Simulation summary

| Crystal | Space group | System | Method | Remark | Result | expt. |
|---|---|---|---|---|---|---|
| AlNiRuTa | P4mm, #99 | - | LDA | - | theoretical band-gap energy 0.00 eV | - |
| CrFePt2 | I-4m2 | - | PET-OMat-S (machine-learned potential) | - | atomic volume 13.3 Å³ per atom | - |
| NbIrAl2 | P4/mmm | - | PBEsol | - | elastic Debye temperature θD 432.6 K | - |
| AgCNS | R3m, #160 | +1.5% strain along [1-100], no Poisson relaxation | r²SCAN | without LO-TO splitting | top zone-centre optical mode 2202 cm^-1 | unstrained AgCNS (C2/c): highest zone-centre phonon 2150 cm⁻¹ (powder, Raman) |
| La2Ge2Se | R-3m, #166 | under 2 GPa pressure | PET-OMAD-S (machine-learned potential) | - | lowest Γ-point phonon frequency excluding acoustic modes (imaginary reported as negative) 89.04 cm^-1 | - |
| AgPtMo5Nb | Pmm2, #25 | - | HSE06 | - | N(E) within ~0.2 eV of EF 0.750 states/eV per atom | - |
| CaSiTeO6 | P312 | - | optPBE-vdW | - | VRH shear modulus G 65.33 GPa; aggregate Young's modulus Y (VRH) 165.6 GPa; second-order elastic constant C11 288.2 GPa; second-order elastic constant C12 114.4 GPa; second-order elastic constant C13 54.31 GPa | - |
| PbZnAg2S2Te2 | Fmm2, #42 | - | r2SCAN+SOC | doubtful: it includes the strain energy of another functional's geometry | formation energy per atom -0.27 eV atom⁻¹ | - |
| Ga4NP2Sb | P3m1, #156 | uniaxial strain ε = +2% along [1-100] | r²SCAN | - | lattice parameter along the a axis 3.852 Å; cell length c 12.65 Å; calculated density 4.949 g/cm^3; ⟨dNN⟩ 2.236 Å; shortest center-to-vertex distance in the N coordination polyhedron 1.945 Å; maximum distance from N to its first-shell neighbors 1.945 Å | - |
| beta-GaS | P63/mmc, #194 | - | LDA | without LO-TO splitting | top zone-centre optical mode 376 cm^-1 | highest zone-centre phonon 360.7 cm⁻¹ (β, 298 K, A1g mode, Raman) |
| Au2BaSiS3Se | P1, #1 | - | r2SCAN+D3(BJ)-ATM | - | direction-averaged hole mass mh (harmonic mean) 0.507 m_0 | - |
| TiAg3LiSe4 | P-43m, #215 | - | PBEsol | - | atomic volume 24.4 Å³ per atom | - |
| AgIrCu2 | P4/mmm, #123 | - | HSE06 | - | lowest Γ-point phonon frequency excluding acoustic modes (imaginary reported as negative) 24.76 cm^-1 | - |
| Ta2O5 | Cmmm, #65 | [001], [100] shear strain component = +1.5% | r²SCAN | - | ⟨dNN⟩ 1.933 Å; shortest center-to-vertex distance in the O coordination polyhedron 1.899 Å; maximum distance from O to its first-shell neighbors 2.205 Å | - |
| ZnPd5 | C2/m, #12 | - | r²SCAN | - | lattice parameter along the a axis 4.762 Å; b-axis length 8.248 Å; cell length c 4.754 Å; calculated density 11.29 g/cm^3; ⟨dNN⟩ 2.729 Å; average distance between Zn and its 12 nearest neighbours 2.743 Å | - |
| Zn2MgBeTe4 | P-42m, #111 | - | PBEsol | - | formation energy per atom -0.46 eV atom⁻¹ | - |
| InZn2PdSr | Imm2, #44 | - | MACE-MPA-0 (machine-learned potential) | - | bulk modulus K 44 GPa | - |
| TaZr2SiC4 | P3m1, #156 | +1.5% equibiaxial strain in (11-20) | rev-vdW-DF2 | - | N(E) within ~0.2 eV of EF 0.396 states/eV per atom | - |
| AuPt5 | P4/mmm, #123 | under 5 GPa pressure | HSE06 | - | N(E) within ~0.2 eV of EF 0.654 states/eV per atom | - |
| RbGdIn2I6 | R3 | - | r²SCAN | - | formation energy per atom -1.33 eV atom⁻¹ | - |
| Hf3ZrO8 | P2/m | - | B3LYP | - | theoretical band-gap energy 5.76 eV | - |
| Ga2ZnBaSi | I-4m2, #119 | - | SevenNet-0 (machine-learned potential) | without LO-TO splitting | top zone-centre optical mode 173 cm^-1 | - |
| MoNb3CN2 | Immm, #71 | - | PBEsol | - | N(E) within ~0.2 eV of EF 0.400 states/eV per atom; VRH shear modulus G 173.1 GPa; aggregate Young's modulus Y (VRH) 436.2 GPa; Poisson's ratio (Voigt–Reuss–Hill average) 0.260; speed of sound (longitudinal, polycrystalline) 7.918 km s⁻¹; transverse wave speed cT in a polycrystalline solid 4.511 km s⁻¹ | - |
| W3NbTa2 | Cmmm, #65 | - | MACE-MPA-0 (machine-learned potential) | - | bulk modulus K 292 GPa | - |